With HSE06 hybrid DFT, we obtain for La3TaS7 in Cmcm (+2% biaxial strain in the (001) plane) a computed band gap E_g of 2.0 eV.
With HSE06 hybrid DFT, we obtain for MoO3 in Cmcm (-1% uniaxial strain along [100]) a computed band gap E_g of 1.1 eV. Measurements on unstrained MoO3 (Pnma) find an optical gap of 3.1 eV (commercial sample, approximate, optical absorption edge).
With r2SCAN meta-GGA, we obtain for CuIn5 in P4/mmm (-3% biaxial strain in the (100) plane) a computed band gap E_g of 0.0 eV.
With HSE06+D3, we obtain for NbSI2 in C2 a computed band gap E_g of 1.4 eV.
Calculations on Li2InNiF8 in Cmmm (at 9 GPa) with TASK yield a computed band gap E_g of 0.5 eV.
With GW (G₀W₀@r2SCAN), we obtain for La2ScGaO6 in C2/m a computed band gap E_g of 5.7 eV.
With r2SCAN+D3(BJ), we obtain for SiSe2 in P63/mmc (remark: doubtful: it relaxed to a cell whose proportions differ from the given one's by over 8%) a computed band gap E_g of 0.0 eV. As measured, SiSe2 (phase not stated) has a band gap of 2.4 eV.
With HSE06 hybrid DFT, we obtain for Sr5Bi2OTe in P4/mmm (at 4.5 GPa) a computed band gap E_g of 1.2 eV.
Calculations on Sc2PbZrO6 in R3 with mTASK yield a computed band gap E_g of 4.6 eV.
Calculations on Pt2NiAgCo8 in P2/m (-1% uniaxial strain along [010]) with PBEsol+DMFT yield a computed band gap E_g of 0.0 eV.
Calculations on TiMn2Se6 in P-3m1 with HSE06 hybrid DFT yield a computed band gap E_g of 0.0 eV.
Calculations on B20 ruthenium monosilicide (+1.5% biaxial strain in the (111) plane, other dimensions held) with r2SCAN meta-GGA yield a computed band gap E_g of 0.3 eV. When unstrained RuSi (P213) is measured, the band gap is 0.31 eV (activated resistivity).
Calculations on Pb5ZnSTe5 in P3m1 with HSE06 hybrid DFT yield a computed band gap E_g of 1.0 eV.
With r2SCAN meta-GGA, we obtain for sigma-phase Ta2Al (-2.4% biaxial strain in the (001) plane) a computed band gap E_g of 0.0 eV. When unstrained Ta2Al (P42/mnm) is measured, the band gap is 0 eV (metallic, no gap).
Calculations on TaSi6C3Ge4 in R3m with GFN1-xTB (tight binding) yield a computed band gap E_g of 0.0 eV.
Calculations on InBi2Se4 in R-3m with rVV10 yield a computed band gap E_g of 0.0 eV.
Calculations on wurtz-stannite Ag2CdSiS4 with HSE06 hybrid DFT yield a computed band gap E_g of 2.2 eV. In the lab, it shows a band gap of 2.56 eV (powder, diffuse reflectance).
Calculations on Sc4SnBiTe2 in P2/m with HSE06 hybrid DFT yield a computed band gap E_g of 0.0 eV.
Calculations on C18H4Cl4As4S4 in P-1 with HSE12s+SOC yield a computed band gap E_g of 1.4 eV.
With HSE06 hybrid DFT, we obtain for Nb4GaC2 in R-3m (-1% uniaxial strain along [11-20]) a computed band gap E_g of 0.0 eV.
Calculations on Mn2Fe4CoNi5 in Pmm2 with HSE06 hybrid DFT yield a computed band gap E_g of 0.0 eV.
Calculations on HfZr2TiO8 in C222 (+3% biaxial strain in the (010) plane, other dimensions held) with MS2 yield a computed band gap E_g of 3.1 eV.
With HSE06 hybrid DFT, we obtain for Ba2FeF6 in I4/mmm (spins alternating (101) planes) a computed band gap E_g of 4.1 eV.
With r2SCAN meta-GGA, we obtain for NiPtAu2Ag4 in Pm a computed band gap E_g of 0.0 eV.